DFT results

Within r2SCAN+rVV10, rhenium selenide sulfide in F-43m, no. 216 is found to have a ρ of 8.80 g/cm³, an energy above the convex hull of competing phases of -6 meV atom⁻¹ and an atomization energy per atom of 5.17 eV atom⁻¹.

Within DFT (PBEsol), B2C2Ti2V in R3m, no. 160 is found to have a formation energy per atom of -0.9 eV atom⁻¹.

ThPd3 in P63/mmc was studied in r2SCAN meta-GGA, where its ρ equals 12.32 g/cm³, its atomization energy per atom equals 5.49 eV atom⁻¹ and its D(E_F) equals 0.296 per eV per atom.

Within r2SCAN+rVV10, TlScF6 in R-3 is found to have a conduction-band effective mass of 0.91 m_e.

ScOI in P4/nmm was studied in r2SCAN+rVV10, where its calculated direct band gap equals 2.87 eV.

Within PBEsol, Al2O3: α-Al2O3 with 1 C, 2 O and 2 H added, and 1 Al removed, in charge state −1, structure b9be07 is found to have an energy relative to the starting structure of -2.54 eV.

In experiments on ZrO2 (Fm-3m), the volume is 11.34 Å³/atom (diffraction). cubic zirconium(IV) oxide was studied in r2SCAN+rVV10, where its mean atomic volume equals 11 Å³ per atom.

tungsten digermanide in I4/mmm, no. 139 was studied in r2SCAN+rVV10, where its mean atomic volume equals 15 Å³ per atom.